DFT results

rutile vanadium dioxide(101) surface in #136, t_film = 7.2 Å | WC | computed band gap Eg: 0.00 eV [measured: bulk VO2 (monoclinic): band gap 0.6 eV (semiconducting phase, approximate value)]
Au5 Cu4 Ge1(110) surface in #123, t_film = 4.4 Å | hybrid DFT (HSE06) | computed band gap Eg: 0.00 eV
Hf1 Ta5 W6 in #71 | hybrid DFT (HSE06) | computed band gap Eg: 0.00 eV
ordered In0.75Ga0.25As in #38 | DFT (r2SCAN) | computed band gap Eg: 0.24 eV [measured: In0.75Ga0.25As (alloy, F-43m): band gap 0.57 eV (13 K, photoluminescence)]
Ge1 In5(100) surface in #65, t_film = 10.6 Å | hybrid DFT (HSE06) | computed band gap Eg: 0.00 eV
Ta6Al7, (10-11) film, about 13 Å thick, with Ga for the outermost Al | hybrid DFT (HSE06) | computed band gap Eg: 0.00 eV
Sc3Te2S2 in C2/m | DFT (PBEsol) | computed band gap Eg: 0.00 eV
Mg2Ge in P-62m, (10-10) surface, 6.2 Å film | hybrid DFT (HSE06) | computed band gap Eg: 0.00 eV [measured: bulk Mg2Ge (Fm-3m): band gap 0.57 eV]
Ca6 Sn1 Zn5(001) surface in #71, t_film = 7.7 Å | r2SCAN+D3(BJ) | computed band gap Eg: 0.00 eV
clinopyroxene CaZnGe2O6(001) surface, t_film = 5.2 Å | HISS | computed band gap Eg: 4.99 eV
Fe1 Nb1 S6 Ta1 in #1 | BEEF-vdW | computed band gap Eg: 1.23 eV
Pd2 Si2 Zn1 in #12 | HSE12 | computed band gap Eg: 0.00 eV